{"compound": "disilver dimolybdate (Ag2Mo2O7)", "space_group": "P-1", "method": "HSE06", "calculated band gap [eV]": 3.1, "measured": "band gap 2.63 eV (diffuse reflectance)"}